compound & symmetry & measured & functional & computed energy gap [eV] \\
\hline
tetragonal yttrium oxide fluoride & No. 129 & YOF (R-3m): band gap = 7.2 eV (powder) & GW (G₀W₀@PBE) & 6.80 \\